Computed values

We ran r2SCAN+rVV10 on rhombohedral scandium oxide Sc₆O(112̄3) (No. 148) and found that its WF is 3.45 eV.
When orthorhombic Ga₂GeS (No. 33) is calculated with DFT-HSE06, the theoretical direct band gap is 1.64 eV and the theoretical E_g (with SOC) is 1.61 eV.
When rhombohedral hafnium niobium carbide HfNb₂C₂(0001) (No. 166) is calculated with r2SCAN+rVV10, the surface energy per unit area is 2.92 J/m2.
When trigonal Cl₄₈K₇Rb₁₆Rh₈Tl (No. 164) is calculated with HSEsol, the formation energy per atom is -1.64 eV/atom.
When tetragonal Pt₅SbSi (No. 123) is calculated with DFT-r2SCAN, the formation energy per atom is -0.44 eV/atom.
We ran r2SCAN+rVV10 on the (100) surface of Ag2HgSiSe2S2 (C2) and found that its semi-local DFT electron affinity (EA) is 4.41 eV and its ionization potential (semilocal DFT) is 5.19 eV.
We ran a learned potential, on slabs that it relaxed and DFT didn't on tetragonal RuRh₂ intermetallic (No. 139) and found that its Wulff-averaged surface energy from slabs optimized by a machine learning interatomic potential without DFT relaxation is 3.11 J/m2, its area fraction of the dominant facet family in the Wulff shape (MLIP-relaxed slabs, no DFT relaxation) is 47.4 %, its flatness of the Wulff polyhedron based on surface slabs relaxed only with a machine-learned force field is 1.08, its Wulff shape elongation (MLIP-relaxed slabs, no DFT relaxation) is 1 and its sphericity Ψ of the Wulff construction from slabs optimized with a machine-learned interatomic potential and not with DFT is 0.95.
We ran DFT-r2SCAN on the (001) surface of Fe2Ni5Ga (P4/mmm) and found that its r²SCAN adsorption energy E_ads of molecularly adsorbed H₂O is -0.43 eV.
We ran DFT-r2SCAN on hexagonal vanadium gallium carbide V₄GaC₃(101̄0) (No. 194) and found that its r²SCAN ΔE_ads(H) is -0.41 eV.
We ran DFT-r2SCAN on D022 Al₃Ta and found that its surface energy γ of the lowest-energy face in its most stable termination is 1.72 J/m2 and its work function of the most stable termination of the lowest-energy surface is 4.26 eV.
We ran DFT-r2SCAN on DyHf4Ru5 (R-3m) (remark: 4f moments left out) and found that its total magnetic moment per atom is 0.00 μB per atom.
We ran DFT-r2SCAN on CaLa2SnO6 (R3) and found that its density is 5.81 g/cm^3, its decomposition energy (negative if stable) is 98 meV/atom and its atomization energy per atom is 6.05 eV/atom.
We ran r2SCAN+rVV10 on kawazulite (Bi₂SeTe₂) and found that its cell volume per atom is 33.2 Å^3/atom.
We ran DFT-r2SCAN on tetragonal lanthanum nickel gallium silicide La₂Ni₄GaSi₃ (No. 99) and found that its bulk modulus B_0 is 114 GPa.
We ran DFT-r2SCAN on an interstitial copper atom in fluorite-type CoSi₂ (remark: with one Co atom pushed out of its site) and found that its effective volume of one added copper atom is 7.4 Å3.
When triclinic iron gallium oxide Fe₉Ga₇O₂₄(001) (No. 1) is calculated with r2SCAN+U (remark: may be polar), the surface energy per unit area is 1.46 J/m2.
Measurements on CoP3 (Im-3) find a volume of 14.33 Å³/atom (diffraction). When cubic cobalt phosphide CoP₃ (No. 204) is calculated with DFT-r2SCAN, the cell volume per atom is 14.2 Å^3/atom.
We ran r2SCAN+rVV10 on monoclinic calcium terbium selenide CaTb₂Se₄ (No. 10) and found that its formation energy per atom is -2.22 eV/atom.
When rhombohedral SSe₄Zn₅(112̄3) (No. 160) is calculated with DFT-r2SCAN, the surface energy per unit area is 0.56 J/m2.
When the (100) surface of Ti3O4 (I4/mmm) is calculated with DFT-PBEsol, the WF is 2.57 eV.
We ran DFT-r2SCAN on a neutral missing oxygen atom in triclinic calcium hafnium oxide CaHf₁₅O₃₁ (No. 1) and found that its change in total supercell magnetisation on introducing a vacancy is 0.00 Bohr magnetons.
We ran RPBE on a (001) slab of tetragonal TiTaCu intermetallic (No. 129) and found that its *CO adsorption energy ΔE from RPBE is -1.042 eV.
We ran DFT-r2SCAN on monoclinic GeLiO₅Ta (No. 14) (remark: with most of the surface rearranged) and found that its mean surface energy of the equilibrium morphology is 1.19 J/m2, its dominant facet family's share of the equilibrium crystal shape (ECS) area is 27 %, its particle flatness (Wulff model) is 1.16, its elongation of the Wulff shape is 1, its equilibrium morphology sphericity is 0.94 and its E_f of a 5 nm nanoparticle is -2.399 eV/atom.
We ran r2SCAN+rVV10 on orthorhombic B₂Te₃ (No. 44) (spin-unpolarized) and found that its density is 5.99 g/cm^3, its atomization energy per atom is 3.73 eV/atom and its density of states at the Fermi level is 0.088 per eV per atom.
We ran DFT-HSE06 on rhombohedral lithium tantalum oxide Li₇TaO₆ (No. 146) and found that its total magnetic moment per atom is 0.00 μB per atom.
We ran DFT-r2SCAN on CaPdCd (Pnma) and found that its bulk modulus B_0 is 64 GPa.
We ran HSE06+D3 on tetragonal Ga₄GeSb₂Se (No. 121) and found that its theoretical direct band gap is 0.82 eV, its theoretical E_g (with SOC) is 0.60 eV, its density is 5.52 g/cm^3 and its decomposition energy (negative if stable) is 33 meV/atom.
When orthorhombic CdClHgSb (No. 51) is calculated with r2SCAN+rVV10, the cell volume per atom is 33.1 Å^3/atom.
When hexagonal lead magnesium oxide Pb₃Mg₂O₈ (No. 186) is calculated with HSE06 with spin-orbit coupling where it matters, at 300 K, the electron density-of-states effective mass (HSE06) is 0.27 mₑ.
When a germanium dopant on a tellurium site in rhombohedral cadmium zinc telluride Cd₄ZnTe₅ (No. 160) is calculated with the study of a defect (r2SCAN+rVV10, against HSE06's band edges, with one trapped carrier's self-interaction removed), the mid-gap defect formation energy in the most favourable chemical-potential limit is 1.94 eV.
We ran DFT-r2SCAN on hexagonal ZrAgZn intermetallic (No. 194) and found that its modulus of rigidity is 43 GPa and its Young's modulus of elasticity is 114 GPa.
We ran DFT-r2SCAN on InCrO3 (Pnma) and found that its formation energy per atom is -2.11 eV/atom.